When AgInSe2 in R-3m is calculated with r2SCAN (remark: without LO-TO splitting), the highest-frequency Γ mode without LO–TO splitting is 175 cm⁻¹. When AgInSe2 (I-42d) is measured, the highest zone-centre phonon is 219 cm⁻¹ (single crystal, polarised far-infrared reflectivity at room temperature).
When ScIr2Ga in #225 is calculated with HSE06 (remark: without LO-TO splitting), the highest-frequency Γ mode without LO–TO splitting is 300 cm⁻¹.
We ran PBEsol on Hf2ZnGa in #225 (remark: without LO-TO splitting) and found that its highest-frequency Γ mode without LO–TO splitting is 179 cm⁻¹.
We ran MACE-MPA-0 (machine-learned potential) on Ca2SiGeO6 in #225 (remark: without LO-TO splitting) and found that its highest-frequency Γ mode without LO–TO splitting is 862 cm⁻¹.